Calculated properties

Sc5GeS4, (110) film, about 12 Å thick ({210} on the underlying cubic axes) by HSEsol+SOC => theoretical band gap 0.00 eV
Ca4AuZn [P4/mmm] by HSE06 => theoretical band gap 0.00 eV
IrCuZnGa, slab model of the (100) surface, thickness ~10 Å, Ag replacing the outermost Cu atoms by HSE06 => theoretical band gap 0.00 eV
BeCd4Te5 [Imm2], (100) slab, 8.9-Å-thick slab by HSE06 => theoretical band gap 2.41 eV
Al2AsSb [Pmc2_1], (010) slab, 7.2-Å-thick slab by r2SCAN+D3(BJ) => theoretical band gap 1.06 eV
BaCa2Au2 [I4/mmm] by HSE06 => theoretical band gap 0.00 eV
BaY3Ru [Pmma], (001) slab, 6.6-Å-thick slab by HSE06 => theoretical band gap 0.00 eV
Rb2Co2NiS4 [Fmmm], (110) slab, 9.8-Å-thick slab by HSE06 => theoretical band gap 1.60 eV
Ga5PAs3Sb [R3m] by HISS => theoretical band gap 0.76 eV
HfZrZn4 [Immm] by HISS => theoretical band gap 0.00 eV
Sr6Sb3O2, slab model of the (101) surface, film thickness ~15 Å, plane indexed on the ordered lattice, S replacing the outermost O atoms by HSEsol => theoretical band gap 0.00 eV
NbRu6Al5 [Immm], (001) slab, 12.7-Å-thick slab by r2SCAN => theoretical band gap 0.00 eV
Sr2SiGeH12 [R-3m] by r2SCAN => theoretical band gap 1.61 eV
Zn2Si [Fm-3m] by AM05 => theoretical band gap 0.00 eV
AcLaS4, slab model of the (010) surface, ~8 Å thick, indexed on the ordered crystal's axes by HSE06 => theoretical band gap 2.48 eV
BeCd2ZnTe4 [Cm] by optPBE-vdW => theoretical band gap 0.96 eV
IrSb2 [P2_1/c], (010) slab, 6.6-Å-thick slab by PBEsol (remark: doubtful: the gap is so narrow that the bands may be crossed or inverted) => theoretical band gap 0.11 eV [observed: bulk IrSb2 (P21/c): band gap 0.98 eV (polycrystal, from high-temperature transport measurements)]
ScCoC2, slab model of the (100) surface, thickness ~12 Å, Ir replacing the outermost Co atoms by HSE06 => theoretical band gap 0.00 eV
BaY2NiO5 [Immm], (100) surface, 3.7 Å film by HISS (remark: not the ground state) => theoretical band gap 4.13 eV [observed: bulk BaY2NiO5 (Immm): band gap 2.3 eV (photoemission and inverse photoemission)]
Cs2KRhCl6 [Fm-3m], (110) surface, 7.4 Å film by HSE06 => theoretical band gap 3.38 eV
Ga3NAsSb [Cm], (010) slab, 3.8-Å-thick slab by HSE06 => theoretical band gap 2.38 eV
TiNiSb [F-43m], (110) surface, 8.3 Å film by HSE06 => theoretical band gap 0.00 eV
MnBSi [P2_1/m] by PBEsol+DMFT => theoretical band gap 0.00 eV
AgAl3As2Te2 [P-4m2] by HISS => theoretical band gap 1.82 eV
AgCu3Au4Sn4 [C2/m], (010) slab, 19.6-Å-thick slab by r2SCAN => theoretical band gap 0.00 eV
ZrTe2 [P6_3mc], two-dimensional (2D) nanosheet, number of layers: 3 by HSE12s => theoretical band gap 0.00 eV
Co5Ni [P-62m], (10-10) slab, 14.8-Å-thick slab by HSE06 => theoretical band gap 0.00 eV
CoPtAl2 [P2_1] by PBEsol+SOC => theoretical band gap 0.00 eV
Ti2Nb4Ni9 [Cm] by PBEsol => theoretical band gap 0.00 eV
Pb3Sn2SeTe4 [Imm2], (100) slab, 8.9-Å-thick slab by HISS => theoretical band gap 1.06 eV
YCuSb2 [P4/nmm], (100) surface, 8.5 Å film by TASK => theoretical band gap 0.00 eV
LaTa2Ru3 [P4/mmm], (110) slab, 4.4-Å-thick slab by HSE06 => theoretical band gap 0.00 eV